{"formula": "rhombohedral In2GaAl2As5", "sg": "R3m, no. 160", "case": "under biaxial strain of -2% in the (11-20) plane", "xc": "PBE+D3(BJ)", "V/N [A^3/atom]": 24.5}
{"formula": "rhombohedral TiVCN", "sg": "R3m, no. 160", "xc": "rev-vdW-DF2", "V/N [A^3/atom]": 9.3}
{"formula": "trigonal Hf2VCN2", "sg": "P-3m1, no. 164", "xc": "r2SCAN", "remark": "doubtful", "V/N [A^3/atom]": 10.9}
{"formula": "rhombohedral Ti4FeIr2Co", "sg": "R-3m, no. 166", "xc": "PBEsol", "V/N [A^3/atom]": 13.8}
{"formula": "trigonal Hf2TiN3", "sg": "P-3m1, no. 164", "case": "under biaxial strain of -1.5% in the (0001) plane", "xc": "CHGNet 0.3.0 (machine-learned potential)", "V/N [A^3/atom]": 10.9}
{"formula": "tetragonal HfZrTa2S8", "sg": "P422, no. 89", "xc": "PBEsol", "V/N [A^3/atom]": 19.1}
{"formula": "monoclinic YGaAlN3", "sg": "P2_1, no. 4", "xc": "PET-OMAD-S (machine-learned potential)", "V/N [A^3/atom]": 12.7}
{"formula": "monoclinic GeSi9C2", "sg": "Pm, no. 6", "case": "+1% strain applied along the [100] axis", "xc": "PET-OMAD-S (machine-learned potential)", "V/N [A^3/atom]": 16.3}
{"formula": "monoclinic Ga5PAs4", "sg": "Cm, no. 8", "xc": "r2SCAN", "V/N [A^3/atom]": 22.2}
{"formula": "monoclinic NiAlF5", "sg": "C2/m, no. 12", "case": "under biaxial strain of -1.6% in the (001) plane", "xc": "CHGNet 0.3.0 (machine-learned potential)", "V/N [A^3/atom]": 11.4}
{"formula": "hexagonal WMo3N4", "sg": "P-6m2, no. 187", "xc": "SevenNet-0 (machine-learned potential)", "V/N [A^3/atom]": 10.2}
{"formula": "cuprite-type argentous oxide", "xc": "r2SCAN", "V/N [A^3/atom]": 17.9, "measured": "volume 17.50 Å³/atom (diffraction)"}
{"formula": "AlB2-type titanium diboride", "xc": "r2SCAN", "V/N [A^3/atom]": 8.5, "measured": "volume 8.55 Å³/atom (diffraction)"}
{"formula": "Pb3Ti2SnO9", "sg": "Cm", "xc": "PBE", "V/N [A^3/atom]": 14.6}
{"formula": "cubic Al4PAs3", "sg": "P-43m, no. 215", "xc": "optB88-vdW", "V/N [A^3/atom]": 22.8}
{"formula": "gray selenium (Se)", "case": "under biaxial strain of -1% in the (0001) plane", "xc": "PBE+D3(BJ)", "V/N [A^3/atom]": 24.1, "measured": "unstrained Se (P3121): volume 26.10 Å³/atom (diffraction)"}